Simulation summary

[HSE06+D3(BJ)] O1-NiO2 [P-3m1]: theoretical widest gap near the Fermi level = 2.740 eV, theoretical gap between filled and empty levels = 2.740 eV
[DFT-PBEsol] IrCoAl₂, thin film exposing the (110) face, ≈10 Å thick, Al → Si substitution at the outermost Al sites: density of states within about 0.2 eV of the Fermi level = 0.442 states/eV per atom
[DFT-PBEsol] Zr₃Zn₂O [P4₁32] (remark: without LO-TO splitting): highest zone-center phonon = 492 cm⁻¹
[DFT-r2SCAN] TiIr₄Zn₂Ga [P4/mmm], Zr dopant on a Ti site (Zr_Ti), 1 out of 4: substitution energy = 0.33 eV
[DFT-r2SCAN] TaW₅Mo₂ [I4/mmm], neutral Ta vacancy (V_Ta), 32-atom supercell: mean outward shift of the defect site's first shell of neighbours = -0.048 Å, largest shift of a host atom = 0.048 Å
[DFT-HSE06] Mo₃VTe₈ [P6̄m2], neutral Mo vacancy (Vac_Mo) (site 1 of 2), 36-atom supercell (remark: doubtful: the moment doesn't fit the electron count, so bands are partly filled on this k-mesh): theoretical gap between filled and empty levels = 0.000 eV, net spin moment of the cell = 2 μB, largest spin moment on one atom = 1.465 μB
[DFT-r2SCAN] ordered ZnSi₀.₅Ge₀.₅As₂ [Ama2]: volume = 22.1 Å³ per atom
[DFT-PBEsol] Co₅NiCu [R3m], (112̄0) surface, 3.7 Å thick film: theoretical band gap = 0.00 eV
[PET-OMat-S (machine-learned potential)] ScFeAl2 [P4/mmm] (remark: doubtful: it relaxed to a cell whose proportions differ from the given one's by over 8%): formation energy = -0.36 eV per atom
[DFT-PBEsol] ZrIr2Ni [P4/mmm]: formation energy = -0.63 eV per atom
[DFT-HSE06] CaLa₄Te₅ [I4/mmm]: theoretical band gap = 0.00 eV
[DFT-r2SCAN] In4Sb3Se [I-42m]: lattice constant a = 6.568 Å, lattice constant c = 13.01 Å
[DFT-PBEsol] Fe₂CoNi₅ [Pbam], neutral Ni on the Co site (Ni_Co), 32-atom supercell: density of states within about 0.4 eV of the Fermi level = 0.815 states/eV per atom, spin polarisation near the Fermi level = -53.45 %, net spin moment of the cell = 40.2 μB, largest spin moment on one atom = 2.829 μB
[DFT-PBEsol] Mg4Au3Bi [R-3m], neutral Au vacancy (7-fold site), 32-atom cell: density of states within about 0.4 eV of the Fermi level = 0.283 states/eV per atom
[DFT-PBEsol] Nb₂AlC MAX phase, Br dopant on a C site (Br_C), 1 out of 8: density of states within about 0.4 eV of the Fermi level = 0.398 states/eV per atom
[r2SCAN+SOC] Pt₃In₈Ga [Pm3̄m], (111) surface, 11.1 Å thick film: work function = 4.18 eV
[DFT-PBEsol] Rh₂CoAl₃ [P4/mmm], (110) surface, 8.3 Å thick film: mean distance to the nearest neighbour = 2.475 Å, distance between the film's outermost nuclei = 6.417 Å, shortest distance between two atoms = 2.372 Å
[PET-OMat-S (machine-learned potential)] Ni₃AuC [Pm3̄m], N dopant on a C site (N_C), 1 out of 7: substitution energy = -0.66 eV
[DFT-PBEsol] Cu₇Al₃ [C2/m]: theoretical band gap = 0.00 eV
[DFT-r2SCAN] SrGaSi [P6̄m2], Ge dopant on a Ga site (Ge_Ga), 1 out of 8: substitution energy = 0.49 eV
[DFT-PBEsol] Ca₇CuPt₂O₁₂ [C2], H dopant on an O site (H_O) (site 3 of 6), 1 out of 24: net spin moment of the cell = 1 μB, largest spin moment on one atom = 0.438 μB
[DFT-HSE06] Pt₂PdSi₄ [R3̄m], Ag dopant on a Pt site (Ag_Pt), 1 out of 8: density of states within about 0.4 eV of the Fermi level = 0.254 states/eV per atom
[DFT-HSE06] gamma-magnesium orthogermanate, P dopant on a Ge site (P_Ge), 1 out of 8 (remark: doubtful): net spin moment of the cell = 0.000 μB, largest spin moment on one atom = 0.000 μB
[DFT-r2SCAN] pentavanadium octasulfide (V₅S₈) [C2/m]: lattice constant a = 11.27 Å, lattice constant b = 6.928 Å, lattice constant c = 8.005 Å, density = 3.728 g/cm³, mean distance to the nearest neighbour = 2.366 Å, β of the conventional cell = 133.2 °; vs experimental value: b = 6.65 Å (powder X-ray diffraction, on the paper's own axes), density 3.9 g/cm³ (single crystal, F2/m setting, measured density)
[OFR2] Au₈Sn [I4/mmm] (remark: doubtful: it includes the strain energy of another functional's geometry): formation energy = 0.00 eV per atom
[GW (G0W0@r2SCAN)] Tl2ZrBr6 [R-3]: theoretical widest gap near the Fermi level = 4.258 eV, theoretical gap between filled and empty levels = 4.258 eV
[DFT (LDA)] RhZn₇ [Fm3̄m], neutral Zn vacancy (V_Zn) (next to 2 Rh and 10 Zn), supercell size: 32 atoms, chemical potential limit: Rh-rich (remark: doubtful: it includes the strain energy of another functional's geometry): formation energy = 0.79 eV
[MACE-MPA-0 (machine-learned potential)] TeSO4 [Ima2]: shear modulus (Hill average) = 17.71 GPa, Young's modulus (Hill average) = 45.18 GPa, Poisson's ratio (Hill average) = 0.276, longitudinal speed of sound in a polycrystal = 3.843 km/s, transverse speed of sound in a polycrystal = 2.138 km/s, elastic Debye temperature = 281.4 K
[DFT-HSE06] zirconium orthosilicate (ZrSiO₄) [I4₁/amd], Au dopant on a Zr site (Au_Zr), 1 out of 6: theoretical widest gap near the Fermi level = 3.684 eV; vs experimental value: undoped ZrSiO4 (body-centred tetragonal, I41/amd): band gap 6.5 eV (approximate)
[rVV10] Hf₄C₂AsSe [P6̄m2], (112̄0) surface, 8.5 Å thick film (remark: doubtful: it includes the strain energy of another functional's geometry): surface energy = 2.21 J/m²
[DFT-HSE06] ZrFeSb [P63mc], (11-20) surface, 4.3 Å film: magnetic moment = 0.78 μB per atom
[DFT-r2SCAN] ZnIn₃AsSe₄ [P1], Hf dopant on an In site (Hf_In) (site 2 of 3), 1 out of 12: lattice constant a = 5.894 Å, lattice constant b = 7.147 Å, lattice constant c = 7.233 Å, mean distance from the doped site to its 4 nearest neighbours = 2.560 Å, change in volume per atom = 0.684 %